First-principles data

| compound | symmetry | case | theory | remark | result | measured |
|---|---|---|---|---|---|---|
| 1T-HfTe2 | P-3m1 | - | optB88-vdW | - | bulk modulus 33 GPa | - |
| SrSbSe2F | - | atomically thin sheet | vdW-DF-C09 | - | electron affinity 4.93 eV | - |
| HfCr2N3 | #139 | - | PET-OMat-S (machine-learned potential) | - | energy of formation -0.89 eV per atom | - |
| Ca3PbF8 | #65 | under biaxial strain of -1.5% in the (001) plane | DFT (PBEsol) | - | volume 14.1 Å³ per atom | - |
| L12 La3In | - | under biaxial strain of +2% in the (110) plane | MACE-MPA-0 (machine-learned potential) | - | energy relative to the unstrained cell 6.075 meV/atom; mean in-plane stress, positive in tension 1.450 GPa | - |
| C40 tantalum disilicide | - | - | DFT (PBEsol) | - | elastic constant C33 488.4 GPa; elastic constant C44 141.7 GPa; Poisson's ratio (Hill average) 0.193; longitudinal speed of sound in a polycrystal 6.604 km/s; transverse speed of sound in a polycrystal 4.072 km/s; elastic Debye temperature 551.0 K | C33 = 467.7 GPa (resonant ultrasound spectroscopy), C44 = 143.7 GPa (295 K, resonant ultrasound spectroscopy), Poisson's ratio = 0.1892 (single crystal, resonant ultrasound spectroscopy), Debye temperature = 552 K (from elastic constants by resonant ultrasound spectroscopy) |
| Ba2SnZrO6 | #123 | - | SevenNet-l3i5 (machine-learned potential) | without LO-TO splitting | top optical phonon 725 cm⁻¹ | - |
| HfWO5 | #6 | under biaxial strain of +3% in the (100) plane, other dimensions fixed | DFT (PBE) | - | mean in-plane stress, positive in tension 9.281 GPa | - |
| ScGaP2O8 | P-4 | -2% biaxial strain in the (001) plane | HSEsol | doubtful: it includes the strain energy of another functional's geometry | energy relative to the unstrained cell 1.563 meV/atom | - |
| WNb2 | #164 | under biaxial strain of +1% in the (0001) plane, other dimensions fixed | PET-OMAD-S (machine-learned potential) | - | energy relative to the unstrained cell 4.168 meV/atom; mean in-plane stress, positive in tension 3.886 GPa | - |
| antimony telluride (Sb2Te3) | #62 | - | SevenNet-l3i5+D3(BJ) (machine-learned potential) | - | shear modulus (Hill average) 10.82 GPa; Young's modulus (Hill average) 28.95 GPa; Poisson's ratio (Hill average) 0.338 | Sb2Te3 (R-3m): shear modulus = 18 GPa (polycrystal, 300 K, resonant ultrasound), Young's modulus = 45 GPa (polycrystal, 300 K, resonant ultrasound) |
| Co3Zn2 | #166 | AFM, alternating (11-20) planes | DFT (PBEsol) | - | density of states within about 0.4 eV of the Fermi level 1.482 states/eV per atom; largest spin moment on one atom 0.913 μB | - |